Formula  Symmetry  Case  Method  Remark  Calculated direct band gap [eV]  measured
wurtzite SiGe  P63mc  -1% uniaxial strain along [1-100]  GFN1-xTB (tight binding)  -  1.080  -
Bi2S3  -  free-standing 2D crystal, biaxial in-plane strain ε = -2%  PBEsol  -  1.573  -
SnHfSiO6  P2, #3  at a pressure of 4.5 GPa  HSE06@PBE  -  5.330  -
HfZrSnS6  P3m1, #156  +2.25% biaxial strain in (0001), no Poisson relaxation  PBE+D3(BJ)  -  1.413  -
cotunnite-type SrH2  Pnma  -  PBE  -  3.854  -
Ge2Si3  Cm  -2% biaxial strain in the (010) plane  rSCAN  -  1.032  -
S  P3121  -  PBE  doubtful: it relaxed to a cell whose proportions differ from the given one's by over 8%  2.340  -
Ba3ZrSn2O9  P4/mmm, #123  -  LAK  -  3.063  -
TlBiSeTe  R3m, #160  -  PBE  -  0.230  -
Ga2Al2P3As  Amm2, #38  [010] axis strained uniaxially by -2.4%  PBE  -  1.228  -
LaLuO3  P2_1/m, #11  -  HSE06@PBE  -  6.068  LaLuO3 (Pnma): optical gap = 5.6 eV (at an unstated temperature, on a single crystal)
Sc3InN4  P21/m  -  WC  -  0.869  -
Zn2In2S5  P-3m1, #164  constrained to the Zn2Ga2S5 lattice  HSE06  -  1.057  unstrained Zn2In2S5 (IIIa, R3m): band gap = 2.7 eV (300 K, direct, E perpendicular to c, absorption)
Ge2As2Te5  P-3m1, #164  ε = +1.5% along [11-20], all other strain components zero  HSE06@PBE  doubtful: the k-points may have missed a band edge, or a crossing of bands  0.631  -
In2SbAs  P-4m2  -  PBE0  -  0.745  InAs0.50Sb0.50 (alloy, zinc blende, F-43m): band gap = 0.11 eV (film, 5 K, magneto-infrared transmission)
TaNbO5  Pmn2_1, #31  -  RPBE  -  2.910  -